We ran HSE06@PBE on orthorhombic Ge3 O8 Si1 [Cmmm] (+3% biaxial strain in the (001) plane) and found that its calculated bandgap is 3.85 eV.
When rock-salt PbTe [Fm-3m] is calculated with mBJ, the calculated bandgap is 1.22 eV. Experimentally, PbTe (Fm-3m) has a band gap of 0.29 eV (powder, diffuse reflectance).
When orthorhombic Ag1 Al4 Au1 [Cccm] is calculated with PBEsol, the calculated bandgap is 0.00 eV.
We ran HSE06 on a sheet of LuNbN2Br2 (on the lattice of ScNbN2Br2) and found that its calculated bandgap is 1.70 eV.
When Ga4PAs3 [P-43m] (on the lattice of In4PAs3) is calculated with HSE06+D3(BJ), the calculated bandgap is 0.15 eV. Experiment gives Ga4PAs3 (alloy, F-43m) a band gap of 1.72 eV (film, photoluminescence).
When monoclinic Au4 Br2 Cl1 N3 [C2] (-1.5% uniaxial strain along [100]) is calculated with r2SCAN (remark: doubtful: the gap is so narrow that the bands may be crossed or inverted), the calculated bandgap is 0.03 eV.
When monoclinic Ga1 Nb1 O4 [C2/m] (-0.75% biaxial strain in the (010) plane) is calculated with PBEsol, the calculated bandgap is 3.58 eV.
We ran PBE on monoclinic Al1 In2 N4 Sc1 [Pm] (on the lattice of In2GaAlN4) and found that its calculated bandgap is 1.26 eV.